Calculated properties

Task: estimate the LDA result for zinc-blende gallium monophosphide.
Answer: Hill-averaged shear modulus G$_H$ 55.82 GPa, modulus of elasticity (Hill average) 138.7 GPa, C$_{11}$ 141.9 GPa, C$_{12}$ 63.61 GPa and C$_{44}$ 70.83 GPa
As measured, it has a shear modulus of 56.5 GPa, a Young's modulus of 140 GPa, a C11 of 140.5 GPa (quoted from Yogurtcu et al. 1981), a C12 of 63 GPa (zincblende) and a C44 of 70.47 GPa (zincblende, single crystal, 300 K, n-type, 1-8e16 cm-3).

Task: estimate the PET-OMAD-S (machine-learned potential) result for Ti$_2$Al$_3$C$_4$ [No. 194].
Answer: Hill-averaged shear modulus G$_H$ 141.2 GPa, modulus of elasticity (Hill average) 342.1 GPa, C$_{11}$ 398.0 GPa, C$_{12}$ 155.2 GPa, C$_{13}$ 85.66 GPa and C$_{33}$ 345.2 GPa

Task: estimate the SevenNet-l3i5 (machine-learned potential) result for Fe$_4$Co$_3$Ni [No. 25].
Answer: Hill-averaged shear modulus G$_H$ 66.30 GPa and modulus of elasticity (Hill average) 166.7 GPa

Task: estimate the PET-OMAD-S (machine-learned potential) result for Nb$_3$Al$_5$ [No. 47].
Answer: Hill-averaged shear modulus G$_H$ 80.03 GPa, modulus of elasticity (Hill average) 198.9 GPa, ν$_H$ 0.243, v$_L$ (polycrystal) 6.637 km s⁻¹, S-wave velocity of the polycrystalline material 3.869 km s⁻¹ and Debye temperature (elastic) 506.4 K

Task: estimate the SevenNet-l3i5 (machine-learned potential) result for AgBiF4 [Cmmm].
Answer: Hill-averaged shear modulus G$_H$ 8.79 GPa and modulus of elasticity (Hill average) 24.11 GPa

Q: What does MACE-MPA-0 (machine-learned potential) give for Ti$_2$N$_2$O [No. 36]?
A: The Hill-averaged shear modulus G$_H$ is 25.72 GPa, the modulus of elasticity (Hill average) is 68.59 GPa, the ν$_H$ is 0.334, the v$_L$ (polycrystal) is 6.113 km s⁻¹, the S-wave velocity of the polycrystalline material is 3.056 km s⁻¹ and the Debye temperature (elastic) is 398.1 K.

Task: estimate the LDA result for WZ gallium monoarsenide.
Answer: Hill-averaged shear modulus G$_H$ 45.05 GPa, modulus of elasticity (Hill average) 112.5 GPa, C$_{11}$ 140.8 GPa, C$_{12}$ 49.10 GPa and C$_{13}$ 31.45 GPa
Experiment gives GaAs (F-43m) a shear modulus of 47 GPa (polycrystal, 298 K) and a Young's modulus of 117 GPa.

Q: What does MACE-MPA-0 (machine-learned potential) give for ZrGeO4 [Cmmm]?
A: The Hill-averaged shear modulus G$_H$ is 96.33 GPa, the modulus of elasticity (Hill average) is 248.4 GPa, the ν$_H$ is 0.289, the v$_L$ (polycrystal) is 7.707 km s⁻¹, the S-wave velocity of the polycrystalline material is 4.197 km s⁻¹ and the Debye temperature (elastic) is 617.0 K.

Task: estimate the MACE-MPA-0 (machine-learned potential) result for Mg3Y2Bi4 [P-43m].
Answer: Hill-averaged shear modulus G$_H$ 4.44 GPa, modulus of elasticity (Hill average) 12.86 GPa, C$_{11}$ 59.57 GPa, C$_{12}$ 31.98 GPa, C$_{44}$ 1.57 GPa and ν$_H$ 0.448

Task: estimate the MACE-MPA-0 (machine-learned potential) result for B3InP4 [P-4m2].
Answer: Hill-averaged shear modulus G$_H$ 41.52 GPa, modulus of elasticity (Hill average) 110.4 GPa, C$_{11}$ 188.0 GPa, C$_{12}$ 36.28 GPa, C$_{13}$ 87.98 GPa and C$_{33}$ 174.9 GPa

Task: estimate the PBE result for zinc-blende magnesium telluride.
Answer: Hill-averaged shear modulus G$_H$ 12.51 GPa, modulus of elasticity (Hill average) 33.45 GPa, C$_{11}$ 44.35 GPa, C$_{12}$ 29.06 GPa and C$_{44}$ 17.40 GPa

Q: What does PET-MAD-S 1.6 (machine-learned potential) give for Ta$_4$C$_3$Si [No. 194]?
A: The Hill-averaged shear modulus G$_H$ is 110.6 GPa, the modulus of elasticity (Hill average) is 283.8 GPa, the C$_{11}$ is 309.9 GPa, the C$_{12}$ is 135.9 GPa, the C$_{13}$ is 183.0 GPa and the C$_{33}$ is 354.3 GPa.

Task: estimate the PBE result for Mg3ZnO4 [Pm-3m].
Answer: Hill-averaged shear modulus G$_H$ 103.4 GPa, modulus of elasticity (Hill average) 254.1 GPa and energy relative to the Cmmm phase -0.89 meV per atom

Q: What does PET-OMAD-S (machine-learned potential) give for Ge$_7$Sn [No. 31]?
A: The Hill-averaged shear modulus G$_H$ is 33.72 GPa, the modulus of elasticity (Hill average) is 84.77 GPa, the ν$_H$ is 0.257, the calculated Vickers hardness (empirical relation) is 5.092 GPa, the v$_L$ (polycrystal) is 4.378 km s⁻¹ and the S-wave velocity of the polycrystalline material is 2.504 km s⁻¹.

Task: estimate the PET-OMat-S+D3(BJ) (machine-learned potential) result for Cd$_4$Mn$_2$Se$_3$Te$_3$ [No. 6].
Answer: Hill-averaged shear modulus G$_H$ 11.88 GPa and modulus of elasticity (Hill average) 32.72 GPa

Task: estimate the PBEsol result for Hf$_2$GeSiO$_8$ [No. 119].
Answer: Hill-averaged shear modulus G$_H$ 97.62 GPa, modulus of elasticity (Hill average) 255.2 GPa, C$_{11}$ 396.8 GPa, C$_{12}$ 77.70 GPa and C$_{13}$ 147.3 GPa